DFT results

| Compound | Space group | System | experimental value | Functional | Remark | Result |
|---|---|---|---|---|---|---|
| ordered LiGa₀.₅Al₀.₅O₂ | C2/m | -1% isotropic strain within the (001) plane | - | PBE+D3 | - | volume per atom 8.4 Å³ per atom |
| SnPdTh | F-43m | - | SnPdTh (P63mc): Debye temperature = 200 K (calorimetric, T^3 term of the relaxation heat capacity below 10 K) | PBEsol | - | Poisson's ratio (Hill) 0.321; longitudinal wave speed cL in a polycrystal 4.097 km/s; transverse acoustic velocity vT in polycrystalline form 2.105 km/s; θD from elastic constants 239.4 K |
| CuZn2AlS4 | I-42m | - | - | PW91 | - | hole effective mass (harmonic mean over directions) 0.592 m_0 |
| Hg6SSe2Te3 | P3m1 | - | - | PET-OMat-S (machine-learned potential) | - | minimum optical phonon frequency ω_min at the Γ point (imaginary modes negative) 14.52 cm⁻¹ |
| W3MoS4Se4 | Pm | - | - | PBE+D3(BJ) | - | volume per atom 18.6 Å³ per atom |
| NiCuCl₄ | Cmmm | - | - | HSE06 | doubtful | magnetic moment per atom 0.17 Bohr magnetons per atom |
| NbTa₅C₆ | C2/m | - | - | r2SCAN | - | density of states N(E) averaged over approximately EF ± 0.4 eV 0.304 states/eV per atom |
| Sn₂Cu₅Ag | Pm | +2% isotropic strain within the (100) plane | - | MACE-MPA-0 (machine-learned potential) | - | volume per atom 15.6 Å³ per atom |
| Zr₂HfGeO₈ | Amm2 | pressurized to 6 GPa | - | r2SCAN | - | volume per atom 10.6 Å³ per atom |
| ordered W₀.₅Mo₀.₅S₂ | - | free-standing 2D crystal, +6% in-plane uniaxial strain perpendicular to the shortest lattice vector | - | Stillinger-Weber (force field) | - | minimum optical phonon frequency ω_min at the Γ point (imaginary modes negative) 135.3 cm⁻¹ |
| fluorite-type CoSi2 | Fm-3m | -1.5% biaxial strain in the (111) plane | - | GFN1-xTB (tight binding) | - | minimum optical phonon frequency ω_min at the Γ point (imaginary modes negative) 314.5 cm⁻¹ |
| Ta₈C₅ | R-3m | - | - | SevenNet-0 (machine-learned potential) | - | volume per atom 13.2 Å³ per atom |
| SnSi₄CGe₄ | Cm | - | - | LDA | - | density of states N(E) averaged over approximately EF ± 0.2 eV 0.080 states/eV per atom |
| AlBiSc₂O₆ | R3 | +2% [0001] uniaxial strain, lateral dimensions fixed | - | PBEsol | - | elastic strain energy 2.947 meV atom⁻¹; longitudinal stress in uniaxial tension (+) or compression (−) 4.213 GPa |
| Fe₃CrO₆ | R3 | - | - | rSCAN | - | largest local spin magnetic moment μ_spin 3.950 μ_B |
| PtSnS₂Se₂ | P2/m | - | - | rev-vdW-DF2 | doubtful: it includes the strain energy of another functional's geometry | formation enthalpy -0.46 eV/atom |
| SiAl7 | P4/mmm | - | - | PBEsol | without LO-TO splitting | highest phonon wavenumber at q = 0 (without LO–TO splitting) 337 cm⁻¹ |
| InF₃ | Pm-3m | -1% isotropic strain within the (110) plane | - | PBE | doubtful | hole effective mass (harmonic mean over directions) 3.140 m_0 |
| ordered In₀.₅Ga₀.₅N | P3m1 | - | In0.5Ga0.5N (alloy, wurtzite, P63mc): band gap = 1.75 eV (film, 295 K, optical absorption) | GW (G₀W₀@LDA) | - | calculated Eg (direct) 0.820 eV |
| ordered Zr₀.₅Ti₀.₅O₂ | P2₁/m | +1.5% isotropic strain within the (100) plane | - | SevenNet-l3i5 (machine-learned potential) | - | volume per atom 11.6 Å³ per atom |
| PdNa₂Br₃Cl | Amm2 | - | - | r2SCAN | - | calculated electronic band gap 0.99 eV |
| ordered Na₀.₅Li₀.₅Ni₂O₃ | P-3m1 | - | - | MACE-MPA-0 (machine-learned potential) | - | minimum optical phonon frequency ω_min at the Γ point (imaginary modes negative) 59.08 cm⁻¹ |
| CSi4 | Imma | - | - | PBE | - | volume per atom 15.9 Å³ per atom |
| ordered Sn₀.₂Si₀.₈C | R3m | uniaxially strained by -1.6% along [0001] | - | PBE | - | calculated electronic band gap 0.92 eV |